DFT results

Formula	Space group	Case	measured	Functional	Remark	Result
Hf<sub>3</sub>CN<sub>2</sub>	Immm	on the lattice of Ti3CN2	-	PBEsol	-	⟨d<sub>NN</sub>⟩ 2.115 angstrom; mean distance d<sub>avg</sub> of the 6 nearest atoms from the Hf site 2.117 angstrom
InGaScAlS6	R3	-	-	SevenNet-l3i5 (machine-learned potential)	-	C44 24.45 GPa; Voigt-Reuss-Hill Poisson ratio ν<sub>VRH</sub> 0.345; longitudinal wave speed c<sub>L</sub> in a polycrystal 5.718 km/s; polycrystalline shear wave velocity 2.780 km/s; Debye temperature from elastic wave velocities 342.4 K
Ge<sub>3</sub>Hf<sub>3</sub>N<sub>8</sub>	Pm	-	-	PBEsol	-	mean distance d<sub>avg</sub> of the 4 nearest atoms from the Hf site 2.038 angstrom
ScFe<sub>3</sub>C	Pm-3m	on the lattice of Fe3AlC	-	MACE-MPA-0 (machine-learned potential)	-	longitudinal wave speed c<sub>L</sub> in a polycrystal 6.816 km/s; polycrystalline shear wave velocity 3.246 km/s; Debye temperature from elastic wave velocities 496.3 K
GaIn<sub>3</sub>NAs<sub>3</sub>	Pmm2	-	-	r²SCAN	-	density ρ 5.825 g/cm³; ⟨d<sub>NN</sub>⟩ 2.430 angstrom; lattice parameter along the a axis 4.012 angstrom; b-axis length 4.082 angstrom; lattice constant c 11.37 angstrom; mean distance d<sub>avg</sub> of the 4 nearest atoms from the N site 2.231 angstrom
SnWS<sub>2</sub>Te<sub>2</sub>	Imm2	-	-	SevenNet-l3i5 (machine-learned potential)	doubtful: it relaxed to a cell whose proportions differ from the given one's by over 8%	modulus of rigidity (Hill average) 5.46 GPa; Young's modulus E in the Hill approximation 14.22 GPa; Voigt-Reuss-Hill Poisson ratio ν<sub>VRH</sub> 0.301; longitudinal wave speed c<sub>L</sub> in a polycrystal 1.809 km/s; polycrystalline shear wave velocity 0.964 km/s; Debye temperature from elastic wave velocities 104.0 K
CoNi3Cu2Sn2	Pm	-	-	PBE	-	net magnetization 0.08 Bohr magnetons per atom
TiTaRu2	P4/mmm	-	-	PBE	without LO-TO splitting	highest Γ-point phonon frequency 265 cm⁻¹
ordered NiGe<sub>0.25</sub>Si<sub>0.75</sub>	Pm	-	-	r2SCAN+rVV10	doubtful: it includes the strain energy of another functional's geometry	formation enthalpy -0.43 eV/atom
Pb3Ga8	Immm	-	-	PET-OMat-S (machine-learned potential)	-	formation enthalpy 0.03 eV/atom
Sn3SiO8	Immm	-	-	SCAN	-	harmonic average of the effective mass of holes over crystal directions 1.422 m_0
Ta<sub>3</sub>Ge<sub>5</sub>	Pmmm	-	-	PBEsol+SOC	-	density of states N(E) averaged over approximately E<sub>F</sub> ± 0.2 eV 0.492 states/eV per atom
NaMo6Se8	R-3	-2.4% biaxial strain in the (0001) plane	unstrained NaMo6Se8 (R-3): a = 9.572, c = 11.716 Å (300 K, diffraction)	PBEsol	-	lattice parameter along the a axis 9.247 angstrom; lattice constant c 11.89 angstrom; density ρ 6.964 g/cm³; ⟨d<sub>NN</sub>⟩ 2.538 angstrom; distance from molybdenum to the closest atom in its first coordination shell 2.504 angstrom; largest Mo–ligand distance in the first coordination shell 2.758 angstrom
ordered Mg<sub>0.5</sub>Cd<sub>0.5</sub>GeP<sub>2</sub>	I-4	+2.4% biaxial strain in the (001) plane, other dimensions held	-	revTPSS	-	harmonic average of the effective mass of holes over crystal directions 0.235 m_0
ordered CuAlS<sub>0.5</sub>Se<sub>1.5</sub>	C2	-	-	PET-OMAD-S (machine-learned potential)	-	min. optical phonon freq. at Γ (imag. as negative) 58.24 cm⁻¹
In<sub>5</sub>Y<sub>3</sub>N<sub>8</sub>	Cmm2	+2.4% biaxial strain in the (001) plane, other dimensions held	-	rVV10	-	computed minimum vertical band gap 0.856 eV
Sc<sub>2</sub>Cd<sub>3</sub>SiO<sub>8</sub>	Cm	-	-	r²SCAN	doubtful: it includes the strain energy of another functional's geometry	formation enthalpy -2.28 eV/atom
NdCsTe<sub>2</sub>	R-3m	-	volume 40.78 Å³/atom (diffraction)	SevenNet-l3i5 (machine-learned potential)	not the ground state	average volume per atom 42.8 A^3/atom
Zn<sub>2</sub>MgO<sub>3</sub>	Cm	+2% uniaxial strain along [010]	-	PBE	-	lattice parameter along the a axis 11.86 angstrom; b-axis length 3.363 angstrom; lattice constant c 7.692 angstrom; density ρ 4.537 g/cm³; ⟨d<sub>NN</sub>⟩ 1.999 angstrom; distance from zinc to the closest atom in its first coordination shell 2.001 angstrom
Sn<sub>2</sub>InAu	P-3m1	-	-	PET-OMat-S (machine-learned potential)	-	min. optical phonon freq. at Γ (imag. as negative) 38.93 cm⁻¹
MoZrO<sub>4</sub>	P2<sub>1</sub>	-	-	PET-OMAD-S (machine-learned potential)	-	average volume per atom 10.8 A^3/atom
B<sub>2</sub>NP	P-6m2	at 3 GPa	-	PBE+D3(BJ)	-	computed bandgap 0.00 eV
NbLiSO	Pmm2	-0.8% uniaxial strain along [100]	-	PBE	-	computed bandgap 0.00 eV
BiSc	Fm-3m	on the lattice of ScSb	-	PBE	-	density of states N(E) averaged over approximately E<sub>F</sub> ± 0.2 eV 0.191 states/eV per atom; ⟨v<sub>F</sub>⟩ 7.006 10⁵ m/s
Nb<sub>2</sub>Sr<sub>4</sub>O<sub>9</sub>	P-3m1	on the lattice of Ba4Nb2O9	-	r²SCAN	-	CBM effective mass 0.84 m_0
Ti<sub>2</sub>Si<sub>3</sub>C<sub>5</sub>	R3m	-	-	LDA	-	average volume per atom 11.1 A^3/atom
Cu<sub>2</sub>O	Pn-3m	+6.75% shear strain between [001] and [110]	-	rigid-ion Morse (force field)	-	min. optical phonon freq. at Γ (imag. as negative) -40.86 cm⁻¹
NbFeBa<sub>2</sub>O<sub>6</sub>	P4/mmm	-	-	SCAN	not the ground state	net magnetization 0.47 Bohr magnetons per atom
MgHfSi2O7	C2	+2.4% biaxial strain in the (010) plane	-	PET-MAD-S 1.6 (machine-learned potential)	-	total energy per atom referenced to zero strain 9.949 meV/atom; half-trace of the in-plane stress tensor (compression negative) 5.801 GPa
TiSnBa<sub>2</sub>O<sub>6</sub>	P4mm	started as P4mm	-	PBEsol	-	average volume per atom 13.4 A^3/atom
Al<sub>3</sub>Ga<sub>4</sub>As<sub>7</sub>	Cm	-	-	LDA	-	lattice parameter along the a axis 13.21 angstrom; b-axis length 3.989 angstrom; lattice constant c 11.94 angstrom; density ρ 4.692 g/cm³; ⟨d<sub>NN</sub>⟩ 2.438 angstrom; angle β between the conventional lattice vectors a and c 95.71 deg
rhombohedral perovskite GaLaO<sub>3</sub>	-	started as R3c	GaLaO3 (orthorhombic perovskite, Pnma): band gap 4.4 eV	vdW-DF-cx	-	computed minimum vertical band gap 3.597 eV